Computed values

GFN1-xTB (tight binding) run on wurtzite AlAs finished: average volume per atom = 21.7 Å3/atom [lab value: AlAs (F-43m): volume = 22.67 Å³/atom (diffraction)]
DFT-LDA run on ordered Mg0.5Cd0.5Te in R3m, +1.5% (0001) biaxial strain finished: average volume per atom = 33.2 Å3/atom
DFT-LDA run on Zr2CrN3 in P-6m2, at 4 GPa finished: average volume per atom = 10.3 Å3/atom
PET-OMat-S (machine-learned potential) run on Sn2SiGe3 in Imm2, -0.5% (001) biaxial strain finished: average volume per atom = 27.1 Å3/atom
rVV10 run on ordered Mo0.5W0.5S2 in P-6m2 finished: average volume per atom = 18.6 Å3/atom
PBEsol+U run on HfZr2TiO8 in P2, P2-type order, 75% pairs of dissimilar atoms finished: average volume per atom = 13.5 Å3/atom
SevenNet-l3i5+D3(BJ) (machine-learned potential) run on AlBN2 in P-6m2 finished: average volume per atom = 11.9 Å3/atom
r²SCAN+SOC run on filled skutterudite LaOs4Sb12, at 8 GPa finished: average volume per atom = 22.7 Å3/atom
DFT (PBE) run on Ba2SrHfTi2O9 in Cmmm, +1% (001) biaxial strain finished: average volume per atom = 13.6 Å3/atom
DFT (PBEsol) run on rosiaite-type SrSb2O6 finished: average volume per atom = 14.6 Å3/atom [lab value: volume = 14.35 Å³/atom (294 K, diffraction)]
AM05 run on PtNi3 in C2/m, spin polarisation off finished: average volume per atom = 11.6 Å3/atom
r²SCAN+D3(BJ) run on tetragonal AgI in P4/nmm, +3% (001) biaxial strain finished: average volume per atom = 31.6 Å3/atom [lab value: unstrained AgI (P6mm): volume = 34.45 Å³/atom (diffraction)]
DFT (PBE) run on FeZnPBr in Pm, +1.6% (100) biaxial strain finished: average volume per atom = 19.0 Å3/atom
r2SCAN meta-GGA run on HfV5N6 in P-6m2 finished: average volume per atom = 9.0 Å3/atom
WC run on TiMo in Pm-3m finished: average volume per atom = 15.3 Å3/atom
PET-OMat-S (machine-learned potential) run on CoAg in Pm-3m finished: average volume per atom = 14.4 Å3/atom
DFT (PBEsol) run on Ga2InBAs4 in Pm, +3.6% (001) biaxial strain finished: average volume per atom = 22.6 Å3/atom
MACE-MPA-0 (machine-learned potential) run on IrRhPd2 in C2/m finished: average volume per atom = 14.7 Å3/atom
DFT (PBE) run on MoRuSi in P-62m finished: average volume per atom = 14.2 Å3/atom
DFT (PBE) run on Nb2P5 in Pnma, +1% (001) biaxial strain finished: average volume per atom = 16.2 Å3/atom
SevenNet-0 (machine-learned potential) run on TiTaAl4 in Imma, +0.8% biaxial strain in the (100) plane finished: average volume per atom = 16.2 Å3/atom
DFT (PBEsol) run on Co3O4 in Fd-3m, -2.25% biaxial strain in the (111) plane (remark: not the ground state) finished: average volume per atom = 8.9 Å3/atom [lab value: unstrained Co3O4 (Fd-3m): volume = 9.37 Å³/atom (diffraction)]
Stillinger-Weber (force field) run on Cd3SSe2 in R3, +2% (0001) biaxial strain finished: average volume per atom = 27.5 Å3/atom
DFT (PBEsol) run on Cd2HgTe3 in P3m1 finished: average volume per atom = 34.4 Å3/atom
MACE-MPA-0 (machine-learned potential) run on InGaAl2O6 in P-3m1 finished: average volume per atom = 10.5 Å3/atom
MACE-MPA-0 (machine-learned potential) run on EuSrSeTe in R3m, [0001] axis strained uniaxially by -3% finished: average volume per atom = 32.7 Å3/atom
DFT (PBE) run on ZrCu in P-6m2 finished: average volume per atom = 18.2 Å3/atom
r2SCAN meta-GGA run on NiCoO2 in R-3m, +2.25% (0001) biaxial strain finished: average volume per atom = 9.8 Å3/atom
RPBE run on Mg3F2Br4 in I4/mmm, -1.2% (001) biaxial strain finished: average volume per atom = 27.0 Å3/atom
DFT-LDA run on fluorite-type LuH2, -0.75% (110) biaxial strain finished: average volume per atom = 9.8 Å3/atom [lab value: unstrained LuH2 (Fm-3m): volume = 10.62 Å³/atom (diffraction)]
PET-MAD-S 1.6 (machine-learned potential) run on NiAs-type AuSn finished: average volume per atom = 23.0 Å3/atom [lab value: volume = 22.35 Å³/atom (diffraction)]
MACE-MPA-0 (machine-learned potential) run on Mn3AuZn2 in Cmmm finished: average volume per atom = 14.7 Å3/atom